Calculated properties

compound & symmetry & case & theory & remark & result & observed \\
\hline
Zn4MnOS4 & Cm & T/K = 300 & r2SCAN & - & phonon frequency below which 50% of the heat is carried for a grain size of 100 nm 62 cm-1; phonon frequency below which 90% of the heat is carried for a grain size of 100 nm 140 cm-1 & - \\
Ba2Zn(BO3)2 & R-3m & - & r2SCAN & - & high-frequency dielectric constant 3.46; lattice contribution to the permittivity ε_latt 9.68; real part of the refractive index 1.86; Δn 0.124; sub-bandgap reflectance 0.090; clamped-ion polarisability 14.8 Å³ per formula unit & - \\
C10H16Li4N2O10 & P-1 & holes in the valence band & HSE06 with spin–orbit coupling & The holes are so heavy that they may hop rather than move in bands, which the calculation assumes & maximum power factor divided by relaxation time at 300 K 3.5 ×10¹⁰ W/(m K² s); maximum power factor divided by relaxation time at 600 K 3.5 ×10¹⁰ W/(m K² s); maximum power factor divided by relaxation time at 900 K 3.5 ×10¹⁰ W/(m K² s) & - \\
Ca3Co2O6 & C2/c & - & r²SCAN+U & - & magnetization M 0.00 Bohr magnetons per atom & Ca3Co2O6 (R-3c): saturation moment per atom 0.4182 μB (single crystal, 10 K, SQUID magnetometry) \\
TbAl3(BO3)4 & R32 & - & r2SCAN & signs depend on the cell's orientation & SHG coefficient d11 1.85 pm/V & - \\
Cu3GeO4 & Pmn21 & - & PBEsol+U & signs depend on the cell's orientation & piezoelectric stress constant (e15) 0.20 C m⁻²; piezoelectric stress constant (e24) 0.43 C m⁻²; piezoelectric stress constant (e31) 0.38 C m⁻²; piezoelectric stress constant (e32) 0.33 C m⁻²; piezoelectric stress constant (e33) -0.64 C m⁻² & - \\
Ni2SiO4 spinel & - & T/K = 300 & r²SCAN+U & - & frequency at 50% cumulative lattice thermal conductivity 91 cm-1; frequency at 90% cumulative lattice thermal conductivity 208 cm-1 & - \\
Ba(O2)2 & P21/c & - & r2SCAN & without LO-TO splitting & highest Γ-point phonon frequency 1234 cm-1 & - \\
La3BiTe3 & R-3 & holes & HSE06 with spin–orbit coupling & - & S at carrier concentration 1e+18 cm⁻³ and T = 300 K 484 μV K⁻¹; S at carrier concentration 1e+19 cm⁻³ and T = 300 K 291 μV K⁻¹; S at carrier concentration 1e+20 cm⁻³ and T = 300 K 127 μV K⁻¹; S at carrier concentration 1e+21 cm⁻³ and T = 300 K 18 μV K⁻¹ & - \\
Fe6Ga5 & C2/m & at 300 K & r2SCAN & - & phonon frequency below which 50% of the heat is carried for a grain size of 100 nm 58 cm-1; phonon frequency below which 90% of the heat is carried for a grain size of 100 nm 183 cm-1 & - \\
Sr2Pd2In & C2/c & - & r2SCAN & - & first-neighbor distance r(Pd–In) 2.75 Å; first-neighbor distance r(Sr–Pd) 3.22 Å & - \\
CsCrP2O7 & P21/c & - & r²SCAN+U & - & maximum phonon frequency 1267 cm-1; highest longitudinal-optic mode frequency at the Brillouin zone centre 1263 cm-1; centroid of the phonon DOS 485 cm-1; Debye temperature from the first moment of the phonon density of states 931 K; max. phononic bandgap width 135 cm-1; zero-point vibrational energy 90.2 meV atom⁻¹ & - \\
InCr(BO3)2 & R-3 & T/K = 300 & r²SCAN+U & - & phonon frequency below which 50% of the heat is carried for a grain size of 100 nm 118 cm-1; phonon frequency below which 90% of the heat is carried for a grain size of 100 nm 285 cm-1 & - \\
ordered BaTe0.8Se0.2 & Immm & T/K = 600 & r²SCAN+rVV10 & - & median mean free path of heat carriers 13 nm; median group speed of heat-conducting phonon modes 1.5 km/s; median relaxation time of heat-carrying phonons 7.3 ps & - \\
Bi3InSn2Se8 & C2/m & T/K = 300 & r²SCAN+rVV10 & - & κ-weighted median phonon group velocity for transport along the most conductive direction 1.2 km/s; median phonon scattering time for heat-carrying modes in the direction of best heat conduction 8.7 ps & - \\
Sc5Sb4Te & I4/m & - & r2SCAN & - & electron-phonon interaction constant λ_el-ph 0.14; share of the total EPC constant due to the three lowest-frequency phonon branches 7 %; critical temperature for superconductivity 0.00 K; anisotropic T_c 0.00 K; Sommerfeld constant γ including the electron-phonon factor (1 + λ) 7.0 mJ/(K² mol of formula units); spin-summed Fermi-level DOS 0.26 per eV per atom & - \\